First-principles data

Calculations on Mg5ZnO6 in P2/m with RPBE yield a mean electron mass of 0.33 electron masses.

With DFT (PBEsol), we obtain for C2CoCu in Amm2 a density of states within about 0.2 eV of the Fermi level of 0.710 states/eV per atom, a mean Fermi velocity of 2.410 10⁵ m/s and a largest spin moment on one atom of 0.000 μB.

With DFT (PBEsol), we obtain for LiBaAs in P-6m2 a volume of 26.3 Å³ per atom.

With SevenNet-0 (machine-learned potential), we obtain for Ta2O5 in Pmmn a volume of 14.2 Å³ per atom. In the lab, Ta2O5 (Pmmm) shows a volume of 12.73 Å³/atom (diffraction).

Calculations on RbFe2S3 in Cmcm (+1.6% uniaxial strain along [100]) with DFT (PBE) yield a density of states within about 0.4 eV of the Fermi level of 0.627 states/eV per atom, a spin polarisation near the Fermi level of -10.72 %, a largest spin moment on one atom of 0.376 μB, an energy relative to the unstrained cell of 0.288 meV/atom and a uniaxial stress, positive in tension of 0.326 GPa.

Calculations on Co2NiSi6 in Immm with DFT-LDA (remark: doubtful: it includes the strain energy of another functional's geometry) yield an energy of formation of -0.59 eV per atom.

Calculations on CsCl-type BrCs (under an applied pressure of 3 GPa) with GW (G0W0 from PBE) yield a calculated band gap of 6.78 eV. Experimentally, BrCs (Pm-3m) at ambient pressure has a band gap of 7.3 eV.

With rev-vdW-DF2, we obtain for Ge2SbScS5 in P3m1 an energy of formation of -0.82 eV per atom.

With GW (G0W0 from PBE), we obtain for ordered In0.75Ga0.25P in P-4m2 (under biaxial strain of +1.6% in the (001) plane) a calculated smallest direct gap of 0.910 eV. When In0.75Ga0.25P (P63mc) is measured, the band gap is 1.6 eV (nanostructure, 10 K, photoluminescence assigned to band-to-band emission).

Calculations on GeHf3N8Sn4 in Pm with DFT-LDA yield a hole mass (harmonic mean over directions) of 0.623 m_e.

Calculations on cassiterite (O2Sn) with PBEsol+U yield a volume of 12.2 Å³ per atom. In experiments on O2Sn (P42/mnm), the volume is 11.91 Å³/atom (diffraction).

With SevenNet-l3i5 (machine-learned potential), we obtain for Re3C in Cmcm an energy of formation of 0.10 eV per atom.